{"formula": "Au1 Ca1 Ga1 La1", "sg": "F-43m, #216", "xc": "HSEsol", "computed band gap [eV]": 0.00}
{"formula": "As1 Na2 O4 Tl1", "sg": "I-42m, #121", "xc": "HSE06", "computed band gap [eV]": 4.46}
{"formula": "Cl2 Ge1 La2", "sg": "R-3m, #166", "xc": "HSE06+D3(BJ)", "computed band gap [eV]": 0.76}
{"formula": "In1 Mg5 Pd1", "sg": "P4/mmm, #123", "xc": "vdW-DF-C09", "computed band gap [eV]": 0.00}
{"formula": "Al1 In5 P5 Sb1", "sg": "P3m1, #156", "xc": "vdW-DF2", "computed band gap [eV]": 0.00}
{"formula": "C1 Se2", "sg": "P4_2/mnm, #136", "xc": "optB88-vdW", "computed band gap [eV]": 2.11}
{"formula": "In1 Nb3", "sg": "Pm-3n, #223", "experiment": "band gap 0 eV (a metal, no gap)", "xc": "HSE06", "computed band gap [eV]": 0.00}
{"formula": "TiTaO4", "sg": "Pnc2", "xc": "HSE06", "remark": "doubtful", "computed band gap [eV]": 1.85}
{"formula": "As1 Ga4 N1 P2", "sg": "P3m1, #156", "case": "P3m1 atomic arrangement with 10% mixed pairs", "xc": "HSE06", "computed band gap [eV]": 0.00}
{"formula": "W6CoPtNi4", "sg": "Amm2", "case": "-3% biaxial strain in the (100) plane", "xc": "r²SCAN", "computed band gap [eV]": 0.00}
{"formula": "Hf1 Nb1 S8 Sn2", "sg": "C2/m, #12", "xc": "LAK", "computed band gap [eV]": 0.00}
{"formula": "La1 Mg2 Ni1", "sg": "Cmcm, #63", "xc": "LDA", "computed band gap [eV]": 0.00}
{"formula": "Cr1 Cu2 K2 Te4", "sg": "C2/m, #12", "xc": "PBEsol", "computed band gap [eV]": 0.00}
{"formula": "C20H16Br2", "sg": "P-1, #2", "case": "at 6 GPa", "xc": "LDA", "computed band gap [eV]": 2.66}
{"formula": "Pd4 Si1", "sg": "P4/nmm, #129", "xc": "MS1", "computed band gap [eV]": 0.00}
{"formula": "Co2 Mg1 O3", "sg": "C2/m, #12", "xc": "PBEsol+DMFT", "computed band gap [eV]": 4.04}
{"formula": "Al5 Cu2 Ni2 Rh1", "sg": "P4mm, #99", "case": "-1% equibiaxial strain in (001)", "xc": "HSE06", "computed band gap [eV]": 0.00}
{"formula": "CsRbSb2O5", "sg": "P1", "xc": "HSE06", "computed band gap [eV]": 4.52}
{"formula": "Mn2 Ni3 Pd1", "sg": "P2/m, #10", "xc": "OFR2", "computed band gap [eV]": 0.00}
{"formula": "S", "sg": "Cmcm", "case": "at 3 GPa", "experiment": "S (Fddd) at ambient pressure: band gap 2.5 eV", "xc": "HSEsol", "computed band gap [eV]": 1.52}
{"formula": "Fe1 Ge2 Sc2 Zn4", "sg": "I4/mmm, #139", "case": "spins antiparallel between neighbouring (110) planes", "xc": "HSE06", "computed band gap [eV]": 0.00}
{"formula": "SrPtH4", "sg": "Immm", "case": "+3.38% shear strain between [001] and [100]", "xc": "PBEsol", "computed band gap [eV]": 1.25}
{"formula": "In1 Rh1 Ru1 Ti1", "sg": "F-43m, #216", "xc": "MS2", "computed band gap [eV]": 0.00}
{"formula": "Al3 As4 In3 P2", "sg": "Cm, #8", "xc": "GW (G0W0@r²SCAN)", "computed band gap [eV]": 1.76}
{"formula": "Hg3 Mn1 Se4", "sg": "P-43m, #215", "case": "spins antiparallel between neighbouring (110) planes", "xc": "HSE06", "computed band gap [eV]": 0.70}
{"formula": "HfZrPtS6", "sg": "Cm", "xc": "HSE06", "computed band gap [eV]": 1.89}
{"formula": "Li2 O3 Ru1", "sg": "Immm, #71", "experiment": "Li2 O3 Ru1 (monoclinic dimerized honeycomb (valence bond crystal), P21/m): band gap 0.11 eV (single crystal, 300 K, infrared reflectance with Tauc-Lorentz fit)", "xc": "SOGGA11", "computed band gap [eV]": 0.00}
{"formula": "Be2 F5 K1", "sg": "C2, #5", "case": "[001] axis strained by +1%, remaining dimensions unchanged", "xc": "HSE06", "computed band gap [eV]": 9.44}
{"formula": "Ca1 P2 Sr1 Zn1", "sg": "Cmc2_1, #36", "case": "-1% equibiaxial strain in (001)", "xc": "HSE06", "computed band gap [eV]": 1.63}
{"formula": "CsMnCoCl6", "sg": "P312", "xc": "HSE06", "computed band gap [eV]": 2.80}
{"formula": "Mo8 Nb1", "sg": "I4/mmm, #139", "case": "+0.5% equibiaxial strain in (001)", "xc": "HSE06", "computed band gap [eV]": 0.00}
{"formula": "TiB12", "sg": "Fm-3m", "case": "on the lattice of HfB12", "xc": "HSE06", "computed band gap [eV]": 0.00}